When SrSn2Se4 (Fdd2) is measured, a = 21.892, b = 21.893, c = 13.547 Å (293 K, diffraction, on the paper's own axes). SCAN predicts that the strontium tin selenide SrSn2Se4 [Fdd2, #43] (remark: it relaxed far from the starting structure) has a length of lattice vector a of 21.232 Å, a b-axis lattice constant of 21.249 Å and a lattice constant c of 15.223 Å.
Experiment gives BiCu3S3 (P212121) a = 6.706 Å (300 K, powder XRD, on the paper's own axes). DFT (PBEsol) predicts that BiCu3S3 [P212121] (remark: it relaxed far from the starting structure) has a length of lattice vector a of 6.319 Å, a b-axis lattice constant of 7.460 Å and a lattice constant c of 10.475 Å.
DFT (PBEsol) predicts that CsCdInTe3 [C2/c] has a length of lattice vector a of 12.548 Å, a b-axis lattice constant of 12.547 Å and a lattice constant c of 24.360 Å.
Measurements on Th3N4 (R-3m) find a = 3.87, c = 27.39 Å (hexagonal). vdW-DF2 predicts that the thorium nitride Th3N4 [R-3m, #166] has a length of lattice vector a of 3.945 Å and a lattice constant c of 28.468 Å.
Experiment gives Cu4O3 (I41/amd) a = 5.837, c = 9.932 Å (paramelaconite). hybrid DFT (HSE06) gives paramelaconite (Cu4O3) a length of lattice vector a of 5.840 Å and a lattice constant c of 9.865 Å.
Experimentally, FeGe (P6/mmm) has a = 4.983, c = 4.049 Å (B35 (CoSn-type) kagome, above CDW transition, single crystal, 150 K, synchrotron single-crystal XRD). r²SCAN+D4 predicts that hexagonal FeGe [P6/mmm] has a length of lattice vector a of 4.968 Å and a lattice constant c of 4.073 Å.
In experiments on Ba4Au3Ge20 (Pm-3n), a = 10.797 Å (clathrate type I, 298 K). r²SCAN+D3 gives Ba4Au3Ge20 [Pm-3n] a length of lattice vector a of 10.780 Å.
In the lab, Ba3Ta2Se9 (P21/c) shows a = 7.358, b = 12.374, c = 17.593 Å (monoclinic Ba3TM2Se9 type, 273 K, single-crystal XRD, on the paper's own axes). r²SCAN+D4 gives the barium tantalum selenide Ba3Ta2Se9 [P2_1/c, #14] a length of lattice vector a of 7.390 Å, a b-axis lattice constant of 12.464 Å, a lattice constant c of 17.665 Å and a β of 97.30 degrees.
In experiments on WMgBa2O6 (Fm-3m), a = 8.108 Å (diffraction). optB86b-vdW gives double perovskite WMgBa2O6 a length of lattice vector a of 8.111 Å.
In the lab, CePt (Cmcm) shows a = 3.884, b = 10.845, c = 4.516 Å (diffraction, on the paper's own axes). r²SCAN+D3 gives the Ce-Pt compound CePt [Cmcm, #63] a length of lattice vector a of 3.864 Å, a b-axis lattice constant of 11.110 Å and a lattice constant c of 4.401 Å.
As measured, Ir2Sc (Fd-3m) has a = 7.348 Å (C15). BLYP gives C15 Ir2Sc a length of lattice vector a of 7.503 Å.
When HfSi (Pnma) is measured, a = 6.889, b = 3.772, c = 5.223 Å (diffraction, on the paper's own axes). revPBE+D3 predicts that FeB-type HfSi [Pnma, #62] has a length of lattice vector a of 6.794 Å, a b-axis lattice constant of 3.732 Å and a lattice constant c of 5.185 Å.